FeCoPt (P3m1) by WC -> density of states within about 0.2 eV of the Fermi level 1.182 states/eV per atom, mean Fermi velocity 2.737 10⁵ m/s, spin polarisation near the Fermi level -62.65 %, largest spin moment on one atom 2.704 μB
zinc-blende ZnS (F-43m) by r²SCAN (remark: doubtful: it includes the strain energy of another functional's geometry) -> energy relative to the P3m1 structure -0.77 meV/atom
MgZnSi$_2$N$_4$ (Pc), biaxially strained by +1% in the (001) plane by GGA-PBE -> hole mass (harmonic mean over directions) 1.176 m_e, energy relative to the unstrained cell 2.193 meV/atom, mean in-plane stress, positive in tension 3.401 GPa
Co3Fe (C2/m), +1.2% biaxial strain in the (001) plane by GGA-PBEsol -> density of states within about 0.2 eV of the Fermi level 0.959 states/eV per atom, mean Fermi velocity 2.970 10⁵ m/s, spin polarisation near the Fermi level -60.32 %, largest spin moment on one atom 2.475 μB, mean in-plane stress, positive in tension 3.452 GPa
HfZrTi$_2$O$_8$ (Pmm2), pressure: 2.5 GPa by GGA-PBEsol -> volume 10 Å³/atom
Al$_2$AsSb (P-4m2), P222 ordering by GGA-PBEsol -> volume 26 Å³/atom
Ta$_2$Nb$_2$C$_3$Si (R3m) by LDA -> density of states within about 0.2 eV of the Fermi level 0.525 states/eV per atom
NbMo$_3$Si$_3$Ge (Pm) by PET-OMat-S (machine-learned potential) -> energy of formation -0.2 eV/atom
ZnGePAs (P3m1) by GGA-PBEsol -> volume 21 Å³/atom
MgZn$_7$O$_8$ (Amm2) by r²SCAN -> hole mass (harmonic mean over directions) 0.612 m_e
Zn2Al5 (C2/m) by GGA-PBE -> density of states within about 0.2 eV of the Fermi level 0.380 states/eV per atom
InF$_3$ (R-3c), pressure: 5 GPa by AM05 -> volume 13 Å³/atom; vs lab value: InF3 (R-3c) at ambient pressure: volume 15.19 Å³/atom (diffraction)
beta-TaNO, biaxially strained by -1.5% in the (001) plane by GGA-PBE -> hole mass (harmonic mean over directions) 1.282 m_e, energy relative to the unstrained cell 8.493 meV/atom, mean in-plane stress, positive in tension -8.248 GPa
Ni$_4$AgZn$_5$ (P4/mmm), +1.5% strain along [110], no Poisson relaxation by GGA-PBE -> theoretical band gap 0.0 eV
Ni3TeO6 (R3) by GGA-PBEsol (remark: doubtful: the gap is so narrow that the bands may be inverted) -> mean electron mass 0.46 m_e
ScTaPd$_6$ (P4/mmm), -3% uniaxial strain parallel to [110] by GGA-PBE (remark: doubtful) -> density of states within about 0.2 eV of the Fermi level 0.227 states/eV per atom
SnWO5 (I4mm) by vdW-DF-cx -> mean electron mass 0.95 m_e
Sr2TiRuO6 (I4/m) by MACE-MPA-0 (machine-learned potential) -> volume 12 Å³/atom
Sc$_6$Mn$_{16}$Pd$_7$ (Fm-3m) by GGA-PBE -> largest spin moment on one atom 3.470 μB
Ti (Im-3m) by spline MEAM (force field) -> volume 18 Å³/atom; vs lab value: volume 17.68 Å³/atom (298 K, diffraction)
Nb$_3$Ta$_3$Al$_2$ (Pmm2), cell parameters taken from Nb$_3$Mo$_3$Al$_2$ by rSCAN -> density of states within about 0.2 eV of the Fermi level 1.289 states/eV per atom
InAlAsSb (Pmm2), +1.2% uniaxial strain along [001] by SCAN -> theoretical band gap 0.4 eV
TaAl$_{12}$ (Im-3) by PET-OMat-S (machine-learned potential) -> shear modulus (Hill average) 35.07 GPa, Young's modulus (Hill average) 92.24 GPa, elastic constant C11 136.4 GPa, elastic constant C12 56.47 GPa, elastic constant C44 32.15 GPa
w-AlN, pressure: 6 GPa by r2SCAN+D4 -> lowest optical phonon at the zone centre (negative if imaginary) 249.9 cm⁻¹, mean electronic relative permittivity 4.149, long-wavelength refractive index (mean over directions) 2.037, birefringence (extraordinary less ordinary index) 0.048; vs lab value: AlN (P63mc) at ambient pressure: electronic permittivity 4.6, refractive index 2.1